Compound; Symmetry; Method; Remark; Formation energy [eV/atom]; experiment
tetragonal Ga₄V₂Sc; No. 139; PET-OMAD-S (machine-learned potential); -; -0.5; -
triclinic ordered AgZnAl₀.₂₅Ga₀.₇₅Te₃; No. 1; PET-OMat-S (machine-learned potential); -; -0.4; -
tetragonal Au₂Pd₂V; No. 139; PBEsol; -; -0.2; -
triclinic ordered CdSi₀.₂₅Ge₀.₇₅PAs; No. 1; HSE06; -; -0.2; -
tetragonal In₅Ag; No. 123; PBEsol; -; 0.0; -
Mn3SnC; Cmcm; HSE06; doubtful: it relaxed to a cell whose proportions differ from the given one's by over 8%; 0.1; -
monoclinic copper germanium selenide; No. 9; TM; doubtful: it includes the strain energy of another functional's geometry; -0.2; formation enthalpy -170 kJ/mol (at 298 K, by electromotive force measurements)
tetragonal Nb₂Ti₃; No. 139; HSE06; doubtful: it includes the strain energy of another functional's geometry; 0.1; -
monoclinic Ga₂Cu₄Au₅; No. 12; HSE06; doubtful: it includes the strain energy of another functional's geometry; -0.1; -
trigonal PdLi₂I₆; No. 162; PET-OMAD-S+D3(BJ) (machine-learned potential); -; -0.9; -
orthorhombic ordered Ga₀.₇₅Al₀.₂₅P₀.₇₅As₀.₂₅; No. 25; SCAN+rVV10; doubtful: it includes the strain energy of another functional's geometry; -0.5; -
Sc2Pd2Sn; P4/mbm; HSE06; -; -1.0; -
tetragonal Sn₃AuBa; No. 107; r2SCAN; -; -0.6; -
Hf6B3N2; C2/m; PBEsol; -; -1.1; -
Nb2As3; C2/m; r2SCAN; -; -0.5; -
Hf2ZrTiSe8; P2; SevenNet-0 (machine-learned potential); doubtful: it includes the strain energy of another functional's geometry; -1.3; -
orthorhombic Pd₂Mg; No. 62; LDA; doubtful: it includes the strain energy of another functional's geometry; -0.6; -
orthorhombic AgAu₂Y₃Cd₂Mg; No. 38; r2SCAN; -; -0.6; -
tetragonal GaZn₃Ba; No. 107; LDA; doubtful: it includes the strain energy of another functional's geometry; -0.2; -
tetragonal Pt₅Ir₄; No. 139; HSE06; doubtful: it includes the strain energy of another functional's geometry; 0.1; -
monoclinic MoNaO₃F; No. 11; PBEsol; -; -2.3; -
tetragonal PdCaBN; No. 129; PBEsol; -; -1.0; -
Co2Au10InSn3; Cm; HSE06; doubtful: it includes the strain energy of another functional's geometry; -0.1; -
MgGaVS3Se; Cm; r2SCAN; -; -1.0; -
monoclinic Ga₂In₂BAs₅; No. 8; PBEsol; -; -0.1; -
orthorhombic GaBiO₃; No. 62; PBEsol+D3(BJ); doubtful: it includes the strain energy of another functional's geometry; -1.7; -
monoclinic Al₃Cu₂Sr₄; No. 12; PET-MAD-S 1.6 (machine-learned potential); -; -0.2; -
tetragonal Y₂SiGeO₇; No. 78; r2SCAN; -; -3.2; -
monoclinic Ga₂Zn₃Ag₃; No. 12; LDA; doubtful: it includes the strain energy of another functional's geometry; 0.0; -
Hg2MgZn3SSe5; Cm; PET-OMAD-S (machine-learned potential); -; -0.6; -
orthorhombic ordered Zn₀.₇₅Hg₀.₂₅S₀.₇₅Te₀.₁₂₅Se₀.₁₂₅; No. 44; PET-OMAD-S (machine-learned potential); -; -0.6; -
NbTe5; Cmcm; SCAN+rVV10; doubtful: it includes the strain energy of another functional's geometry; -0.2; -